DFT results

Within DFT (r2SCAN), Zr3Ti2Si3 (space group Cmcm, No. 63) is found to have a volume of 17.9 Å³/atom. Pb3CdSe4 (space group Amm2) (at 2 GPa) was studied in r2SCAN+rVV10 (remark: doubtful), where its extinction coefficient at 589 nm equals 1.678. AgScSiSe4 (space group I-4, No. 82) was studied in DFT (r2SCAN), where its density equals 4.510 g/cm³, its mean distance to the nearest neighbour equals 2.385 Å, its lattice constant a equals 5.779 Å, its lattice constant c equals 10.95 Å and its mean distance from the Sc site to its 4 nearest neighbours equals 2.594 Å. Within DFT (r2SCAN), Li2PbSnS2Se2 (space group P2, No. 3) ((001) biaxial strain, ε = +0.75%) is found to have a computed band gap of 2.16 eV. Within WC, Ni2SiO4 spinel ([111] axis strained by -1.5%, remaining dimensions unchanged) is found to have a largest spin moment on one atom of 1.559 μB. Experiment gives unstrained Ni2SiO4 (Pnma) an ordered moment of 2.03 μB (for Ni, 2 K, neutron powder diffraction). Within SevenNet-0 (machine-learned potential), Ba2ZrS2Te2 (space group I4/mmm, No. 139) is found to have a volume of 32.3 Å³/atom. CsIBr2 (space group P6_3/mmc, No. 194) was studied in hybrid DFT (HSE06), where its computed band gap equals 3.10 eV. Within MACE-MPA-0 (machine-learned potential), Rh2CoAl4 (space group P4/mmm, No. 123) is found to have an elastic constant C44 of 83.02 GPa, a Poisson's ratio (Hill average) of 0.288, a longitudinal speed of sound in a polycrystal of 6.502 km/s, a transverse speed of sound in a polycrystal of 3.548 km/s and an elastic Debye temperature of 484.0 K. Within SevenNet-0 (machine-learned potential), Ni8AgAu (space group P2/m, No. 10) (remark: without LO-TO splitting) is found to have a highest zone-center phonon frequency of 305 cm-1. Within DFT (LDA), MnPd2In (space group Fm-3m, No. 225) is found to have a volume of 15.1 Å³/atom. Within hybrid DFT (HSE06), MgPb3Sn2S6 (space group P3m1, No. 156) ((0001) biaxial strain, ε = -1%) (remark: doubtful: the gap is so narrow that the bands may be crossed or inverted) is found to have a computed smallest direct gap of 0.512 eV. WSiSe (space group P4/nmm) was studied in hybrid DFT (HSE06), where its density of states within about 0.2 eV of the Fermi level equals 0.325 states/eV per atom. Mg4Sb2N (space group I4/mmm, No. 139) was studied in hybrid DFT (HSE06), where its volume equals 19.2 Å³/atom. Na2H2Te (space group C2/c, No. 15) was studied in mBJ (remark: doubtful), where its mean electron effective mass equals 0.44 m_e. Within TASK, Co3Si (space group Fm-3m, No. 225) is found to have a density of states within about 0.2 eV of the Fermi level of 0.777 states/eV per atom, a mean Fermi velocity of 3.309 10⁵ m/s, a spin polarisation near the Fermi level of -64.55 % and a largest spin moment on one atom of 1.914 μB. K3WO4F (space group P-43m, No. 215) was studied in HSEsol, where its mean electron effective mass equals 0.62 m_e.